First-principles data

r2SCAN meta-GGA run on Ti₂Co₂GeTe [#26] (remark: the magnetic order is undecided) finished: net magnetic moment μ = 0.0 μ_B/atom
r2SCAN meta-GGA run on Zr₆Pd₁₆Si₇ [#160], (02-21)-oriented surface finished: surface energy = 1.6 J/m^2
r2SCAN meta-GGA run on SrMgTe₂ [#166] finished: density = 4.80 g cm⁻³, E_compound − E_competing phases = 76 meV/atom, E_coh per atom = 3.49 eV/atom
TASK run on LaY₃Hf₂Ta₂N₁₀ [#38] finished: calculated Eg,dir^TASK − Eg,fund^TASK = 0.27 eV
r2SCAN meta-GGA run on TiSi₂O₆ [#12] finished: E_form = -3.1 eV/atom
HSE06+D3 run on ordered Mg₀.₅Cd₀.₅Se [#115] finished: calculated band gap Eg = 2.6 eV
r2SCAN meta-GGA run on MgHf₃Zn₂Al₁₈ [#25] finished: E_form = -0.2 eV/atom
r2SCAN meta-GGA run on iridium monosilicide [#198], (110)-oriented surface finished: electron work function = 5.0 eV; vs lab value: IrSi (Pnma): work function 5.08 eV (photoemission in UHV)